{"compound": "AlFe3Sc2", "space_group": "P63/mmc, #194", "system": "Zr(Sc) center, site fraction 1/12", "method": "DFT (r2SCAN)", "energy of substitution [eV]": -0.1}
{"compound": "1T-VSe2", "method": "PBEsol+DMFT", "long-time d-shell moment in the paramagnet (maximum over sites) [μB]": 0.662, "maximum equal-time d-shell moment [μB]": 1.947}
{"compound": "tetragonal GeO2", "method": "DFT (PBEsol)", "V/N [Å3/atom]": 9, "measured": "volume 9.26 Å³/atom (diffraction)"}
{"compound": "Cu5Mg", "space_group": "R32, #155", "system": "(10-10) facet, 7.8 Å thick layer", "method": "r2SCAN+rVV10", "surface formation energy [J/m^2]": 1.8}
{"compound": "RbAuBr4", "space_group": "P21/c", "system": "(001) surface, 4.4 Å film", "method": "hybrid DFT (HSE06)", "surface formation energy [J/m^2]": 0.1}
{"compound": "FeVTa2", "space_group": "Fm-3m, #225", "system": "(110) facet, 10.8 Å thick layer", "method": "DFT (PBEsol)", "surface formation energy [J/m^2]": 2.9}
{"compound": "SnMgF6", "space_group": "R-3, #148", "system": "Bi(Sn) center, site fraction 1/4", "method": "DFT (r2SCAN)", "remark": "doubtful: differences from other cells or methods may come from unequal k-meshes, smearings or other settings", "maximum atom-resolved spin moment [μB]": 0.197}
{"compound": "KBr3", "space_group": "P-1", "method": "DFT (r2SCAN)", "remark": "doubtful: it includes the strain energy of another functional's geometry", "E_f [eV per atom]": -1.1}
{"compound": "NdNaSe2", "space_group": "R-3m, #166", "method": "SevenNet-l3i5 (machine-learned potential)", "V/N [Å3/atom]": 28}
{"compound": "Hf4TiSSe9", "system": "sheet", "method": "DFT (r2SCAN)", "valence band maximum below the vacuum level [eV]": 5.9}
{"compound": "LiMnF4", "space_group": "P21/c", "system": "(010) surface, 9.3 Å film", "method": "LDA+U", "valence band maximum below the vacuum level [eV]": 8.2}
{"compound": "CuPt2W", "space_group": "P4/mmm, #123", "system": "(110) facet, 7.8 Å thick layer", "method": "SOGGA", "workfunction [eV]": 5.0}
{"compound": "Ga3RhY3Si2", "space_group": "P31m, #157", "system": "neutral Ga(Y) center, 27-atom cell, chemical potentials of the pure elements", "method": "PET-OMAD-S (machine-learned potential)", "E_form [eV]": 2.2}
{"compound": "W2S3Te", "space_group": "Cm", "system": "sheet, 3 layers", "method": "r2SCAN+D3(BJ)-ATM+SOC", "calculated bandgap energy [eV]": 0.0}
{"compound": "Nb2Mg2O7", "space_group": "P-1, #2", "method": "DD-RSH-CAM", "calculated widest gap in the density of states around EF [eV]": 6.813, "calculated HOMO-LUMO gap [eV]": 6.813}
{"compound": "InCu4Au", "space_group": "F-43m, #216", "system": "neutral Au(In) center, periodic cell with 24 atoms", "method": "optB86b-vdW", "DOS within ~0.4 eV of EF [states/eV per atom]": 0.330}
{"compound": "Na2Li2PbSb2", "system": "(10-11) film, about 8 Å thick (on the ordered crystal's own axes)", "method": "HSEsol", "calculated bandgap energy [eV]": 0.7}
{"compound": "Co2Sc2Si", "space_group": "Immm, #71", "system": "(100) facet, 3.8 Å thick layer", "method": "hybrid DFT (HSE06)", "workfunction [eV]": 3.6}
{"compound": "Mg2La3In", "space_group": "P4/mmm", "system": "(110) surface, 5.5 Å film", "method": "r2SCAN+rVV10", "calculated bandgap energy [eV]": 0.0}
{"compound": "SnHf3Se6Te2", "system": "As(Te) center (next to 3 Hf) in a sheet, site fraction 1/6", "method": "HISS", "remark": "doubtful", "workfunction [eV]": 6.2}
{"compound": "Ag3Cs3P2", "space_group": "R-3m, #166", "method": "DFT (r2SCAN)", "bulk modulus [GPa]": 23}
{"compound": "Mg4CuGa", "space_group": "C2/c", "system": "(001) surface, 9.5 Å film", "method": "hybrid DFT (HSE06)", "workfunction [eV]": 3.7}
{"compound": "Mg2AgInSe4", "space_group": "Cm", "system": "(010) surface, 6.4 Å film", "method": "DFT (r2SCAN)", "E_vac − E_CBM [eV]": 4.2}
{"compound": "AgCeSi2", "space_group": "Cmcm, #63", "system": "(001) facet, 6.2 Å thick layer", "method": "DFT (PBEsol)", "workfunction [eV]": 3.9}
{"compound": "MgY2Au", "space_group": "P4/mmm", "system": "(110) surface, 10.4 Å film", "method": "r2SCAN+D3(BJ)-ATM", "DOS within ~0.2 eV of EF [states/eV per atom]": 0.801}
{"compound": "Hf2InC", "space_group": "R3m", "method": "SevenNet-0 (machine-learned potential)", "V/N [Å3/atom]": 18}
{"compound": "ordered Ba0.5Ca0.5Au", "space_group": "Fm-3m, #225", "method": "HSEsol", "DOS within ~0.2 eV of EF [states/eV per atom]": 0.526, "average Fermi velocity [10⁵ m/s]": 6.756}
{"compound": "zinc blende GaN", "space_group": "F-43m, #216", "system": "Co(Ga) center, site fraction 1/16", "method": "DFT (r2SCAN)", "lattice constant a [Å]": 4.497, "doped-site bond distance d_avg, averaged over the 4 nearest neighbours [Å]": 1.946, "ΔV_atom/V_atom [%]": -0.080}
{"compound": "Al5Mo", "space_group": "R-3c, #167", "system": "In(Mo) center, site fraction 1/8", "method": "rev-vdW-DF2", "DOS within ~0.4 eV of EF [states/eV per atom]": 0.351}
{"compound": "Pd3Nb13", "space_group": "Amm2, #38", "system": "Hf(Nb) center (site 5 of 7), site fraction 1/26", "method": "r2SCAN+rVV10", "DOS within ~0.4 eV of EF [states/eV per atom]": 0.862}
{"compound": "Cu2AgNi", "space_group": "I4/mmm, #139", "system": "(100) facet, 7.5 Å thick layer", "method": "DFT-LDA", "remark": "doubtful: it includes the strain energy of another functional's geometry", "surface formation energy [J/m^2]": 1.9}
{"compound": "Co6Ru", "space_group": "R-3, #148", "system": "(10-11) facet, 12.4 Å thick layer", "method": "DFT (r2SCAN)", "surface formation energy [J/m^2]": 2.7}